Simulation summary

According to r²SCAN, GaPd2MgSr (I-4m2, #119) has a ρab (phonon-limited, 300 K) of 11.11 micro-ohm cm, a c-axis electron-phonon resistivity at 300 K of 17.48 micro-ohm cm, a dimensionless electron–phonon coupling λel-ph of 0.315 and an electronic MFP λe (T = 300 K) of 11.72 nm.

At the HSE level, ordered SrSe0.25S0.75 (Cmmm, #65) shows a cell volume per atom of 28.3 Å^3/atom.

According to r²SCAN, Ba3SrCa2F6 (C2/m) has an average distance from Ca to its 2 nearest neighbors of 2.266 Å and an average distance from Sr to its 2 nearest neighbors of 2.392 Å.

At the HSE level, CsAgAsCl6 (C2) (+0.5% uniaxial strain along [001]) (remark: doubtful: the average over energy may be far from the value at the Fermi level itself, and can even change the other way) shows a near-Fermi-level density of states (DOS, window half-width ≈ 0.2 eV) of 0.489 states/eV per atom.

At the r²SCAN+SOC level, Sn5Ge4Si (I-4) shows a near-Fermi-level density of states (DOS, window half-width ≈ 0.4 eV) of 0.028 states/eV per atom and an E_mix (ref. Ge9Si and Sn9Si, both I-4) of 33.06 meV/atom.

At the r²SCAN level, ordered Sr0.5Ca0.5Ag (Fm-3m, #225) shows a cell length a of 7.603 Å, a crystal density of 5.191 g/cm3 and an average nearest-neighbor distance of 3.292 Å.

According to GGA-PBEsol, CdYSi (P-62m, #189) (on the lattice of YAgSi) has a ρab (phonon-limited, 300 K) of 79.16 micro-ohm cm, a c-axis electron-phonon resistivity at 300 K of 60.50 micro-ohm cm, a dimensionless electron–phonon coupling λel-ph of 0.768 and an electronic MFP λe (T = 300 K) of 2.772 nm.

At the HSE level, ZnTeO4 (P2/c, #13) (+2.4% biaxial strain in the (010) plane) shows a distance from oxygen to the furthest atom in its first coordination sphere of 2.243 Å and a relative change in the (010) interplanar spacing of -2.102 %.

According to r²SCAN, KBrF2 (P63/mmc) has a lowest ω_opt(Γ) (< 0 if imaginary) of -25.78 1/cm, an average electronic part of the relative permittivity of 2.155, a zero-frequency electronic refractive index (directional average) of 1.468 and an extraordinary minus ordinary refractive index of 0.222.

According to PBEsol+D3(BJ), ordered GeS0.5Se1.5 (Cm, #8) (-3.6% biaxial strain in the (001) plane, other dimensions held) has a calculated Eg (direct) of 0.555 eV.

At the r²SCAN level, NbZrCGe (P-6m2) shows a calculated band gap of 0.00 eV.

At the r²SCAN level, Zr2N2O (I4/mmm, #139) shows a lowest ω_opt(Γ) (< 0 if imaginary) of 168.1 1/cm, an average electronic part of the relative permittivity of 5.298, a lattice thermal conductivity (κxx + κyy + κzz)/3 at 300 K of 23.56 W/m·K, a κL (⊥ c, 300 K) of 27.77 W/m·K, an isotropic average of the lattice thermal conductivity tensor at 300 K in the absence of isotopic disorder of 23.91 W/m·K and a zero-frequency electronic refractive index (directional average) of 2.302.

At the r²SCAN level, ordered In0.75Al0.25Sb0.25P0.75 (Pmm2, #25) shows a cell volume per atom of 26.5 Å^3/atom.

At the optB88-vdW level, AlPt2Ti (Fm-3m, #225) shows a near-Fermi-level density of states (DOS, window half-width ≈ 0.2 eV) of 0.834 states/eV per atom and a Fermi-surface average of vF of 3.897 10⁵ m/s.

At the r²SCAN+SOC level, SnAu4Pd (C2/m, #12) shows a calculated band gap of 0.00 eV.

According to r²SCAN, BeNaSb (P6_3/mmc, #194) has a cell length a of 4.159 Å, a c-axis length of 9.271 Å, a crystal density of 3.676 g/cm3 and an average nearest-neighbor distance of 2.713 Å. Measurements on it find a = 4.144, c = 9.32 Å (single crystal, powder and single-crystal diffraction) and a density of 3.71 g/cm³ (Ni2In type, directly measured density).

At the r²SCAN level, YVO4 (I41/amd) (+0.5% uniaxial strain along [001]) shows a lowest ω_opt(Γ) (< 0 if imaginary) of 94.04 1/cm, a lattice thermal conductivity (κxx + κyy + κzz)/3 at 300 K of 8.575 W/m·K, a κL (⊥ c, 300 K) of 7.543 W/m·K, a c-axis phonon thermal conductivity κph at T = 300 K of 10.64 W/m·K and an isotropic average of the lattice thermal conductivity tensor at 300 K in the absence of isotopic disorder of 8.585 W/m·K. In the lab, YVO4 (I41/amd) shows a thermal conductivity of 9.5 W/(m K) (single crystal, along c, undoped, approximate literature average). In the lab, unstrained YVO4 (I41/amd) shows a thermal conductivity of 8.9 W/(m K) (in the basal plane, 295 K, quasi-one-dimensional flash method).

At the WC level, CsRb3Se2 (P-4m2) shows a bulk modulus K of 15 GPa.

At the r²SCAN+D3(BJ) level, In5AlP4As2 (P3m1) shows a cell volume per atom of 25.3 Å^3/atom.

According to LDA+SOC, Al3In2CuSc3 (P-62m, #189) (remark: doubtful: it includes the strain energy of another functional's geometry) has a ΔHf of -0.46 eV atom⁻¹.

At the PET-OMat-S (machine-learned potential) level, Ir2NbZr2 (Immm, #71) shows a lowest ω_opt(Γ) (< 0 if imaginary) of 73.06 1/cm.

At the HISS level, Sr2CuAl (R3m) shows a calculated band gap of 0.00 eV.

According to revTPSS, AuNiMg2 (Fm-3m, #225) (on the lattice of Mg2NiCu) has a magnetic moment per atom of 0.00 μB/atom.

According to WC, RuMo (Pmmn, #59) has a calculated band gap of 0.00 eV. Measurements on Mo0.5Ru0.5 (alloy) find a band gap of 0 eV (a metal, no gap).